Simulation summary

Crystal & Space group & System & experimental value & Functional & Calculated least direct gap [eV] \\
\hline
yellow-phase cesium tin iodide & - & using the r2SCAN-rVV10 relaxed structure & - & G₀W₀@r2SCAN & 3.46 \\
NaAsS$_{2}$ & P2$_{1}$/c, No. 14 & - & band gap = 2.23 eV & PBEsol & 1.43 \\
orthorhombic silver sulfate & - & - & - & HSE06 & 3.31 \\
chromium(II) chloride (CrCl$_{2}$) & Pnnm, No. 58 & - & - & rev-vdW-DF2 & 0.86 \\